DFT results

MgFe2O4 [Fd-3m], (331) surface; r2SCAN+U (remark: may be polar); γ_surf: 1.6 J/m^2
cubic hafnium molybdenum oxide (HfMo2O8) [P213, cubic]; HSE06; theoretical lowest direct bandgap: 5.10 eV
rhombohedral hafnium arsenide (HfAs) [R3m, rhombohedral], spin-orbit: if heavy; Ziman's formula (on r2SCAN's electron-phonon coupling, with PBEsol's spin-orbit correction); d ln ρe-ph/dT at room temperature (r2SCAN, SOC-corrected where applicable): 0.355 % per K
hexagonal scandium vanadium carbide (ScVC2) [P63/mmc, hexagonal]; r2SCAN; K0: 214 GPa
orthorhombic thallium tantalum niobium oxide (Tl2TaNbO6) [Imma, orthorhombic]; r2SCAN with independent particles and HSE06's gap, at long wavelengths; long-wavelength birefringence in the independent-particle approximation: 0.014; long-wavelength refractive index (IPA): 2.51
rhombohedral intermetallic Y4NiRh2Pd [R-3m, rhombohedral]; PBEsol; K0: 109 GPa
orthorhombic yttrium iron cobalt silicide (Y2FeCo3Si4) [C222, orthorhombic]; r2SCAN; cell volume per atom: 14 Å3/atom
orthorhombic lutetium tungsten boride (LuWB4) [Pbam, orthorhombic]; r2SCAN; enthalpy of formation: -0.6 eV atom⁻¹
orthorhombic intermetallic NaBa2Ir [Cmcm, orthorhombic]; optB86b-vdW; net spin moment: 0.0 μB/atom
(CF4)(NOF3) [P1]; BSE on r2SCAN; X-ray linear dichroism (XLD) at the nitrogen K edge: 25.95 Mb; BSE core-exciton binding energy of the first N K-edge peak: 6.9 eV
red ZnP2; r2SCANh; static dielectric constant κ: 9 [experiment: ZnP2 (P21/c): static permittivity = 10.1 (along b)]
orthorhombic vanadium boride (V5B6) [Cmmm, orthorhombic]; r2SCAN; net spin moment: 0.0 μB/atom